Calculated properties

compound & space group & system & functional & computed E$_{gap}$ [eV] & lab value \\
\hline
CuAu-ordered GaAs$_{0.5}$P$_{0.5}$ & P$\bar{4}$m2 & - & HSE06@PBE & 1.57 & GaAs0.5P0.5 (alloy, F-43m): band gap 2.0 eV (300 K) \\
TaSiC2 & R3m & - & PBEsol & 0.00 & - \\
Ge$_{2}$PbSi & P3m1 & (11$\bar{2}$0) surface, 8.3 Å thin film & optB88-vdW & 0.15 & - \\
RuPd2NiGe2 & P-4m2 & (001) surface, 6.5 Å film & PBE & 0.00 & - \\
Rb$_{2}$Se$_{3}$ & Cmc2$_{1}$ & - & rSCAN & 0.89 & - \\
HfZrGeSiO8 & I-4 & - & PBE0@PBE & 7.16 & - \\
GeSi7 & Cm & - & PW91 & 0.41 & - \\
CdGeSe$_{2}$ & R3m & two-dimensional (2D) nanosheet, 1L & HSE06@PBE & 0.86 & - \\